Calculated properties

CoF$_{3}$ (R-3c, #167) by rev-vdW-DF2 (remark: open d shells are described poorly without a U) → volume per atom 10.0 Å³/atom; vs measured: CoF3 (P321): volume 12.25 Å³/atom (diffraction)
A15 Mo3Si (Pm-3n) by rev-vdW-DF2 → volume per atom 14.6 Å³/atom; vs measured: volume 14.58 Å³/atom (diffraction)
MoI$_{3}$ (P6$_{3}$/mcm, #193) by rev-vdW-DF2 (remark: has imaginary modes; open d shells are described poorly without a U) → volume per atom 35.8 Å³/atom
MoI$_{4}$ (Cmc2$_{1}$, #36) by rev-vdW-DF2 (remark: open d shells are described poorly without a U) → volume per atom 34.4 Å³/atom
NiSi (Pnma, #62), MnP structure by DFT-r2SCAN → volume per atom 11.9 Å³/atom; vs measured: volume 12.09 Å³/atom (diffraction)
Co$_{2}$B (I4/mcm, #140) by rev-vdW-DF2 → volume per atom 8.6 Å³/atom; vs measured: volume 8.85 Å³/atom (diffraction)
Rh$_{2}$O$_{3}$ (Pbcn, #60) by rev-vdW-DF2 → volume per atom 10.2 Å³/atom
MoB (I41/amd) by rev-vdW-DF2 → volume per atom 10.3 Å³/atom; vs measured: volume 10.23 Å³/atom (diffraction)